1. CoAg3Au3In5 [P3m1]: HSEsol (remark: doubtful: the run may have ended in a false, metastable or unconverged electronic or spin state) volume per atom 21.2 Å³ per atom
2. Ruddlesden–Popper Sr₃Ti₂O₇: MACE-MPA-0+D3(BJ) (machine-learned potential) volume per atom 13.0 Å³ per atom [observed: volume 12.92 Å³/atom (diffraction)]
3. PbBi₂S₄ [R3̄m, rhombohedral]: r²SCAN+rVV10 volume per atom 26.2 Å³ per atom [observed: PbBi2S4 (Pnma): volume 25.19 Å³/atom (diffraction)]
4. Bi₂SnO₅ [Cmc2₁, orthorhombic]: MACE-MPA-0 (machine-learned potential) volume per atom 16.6 Å³ per atom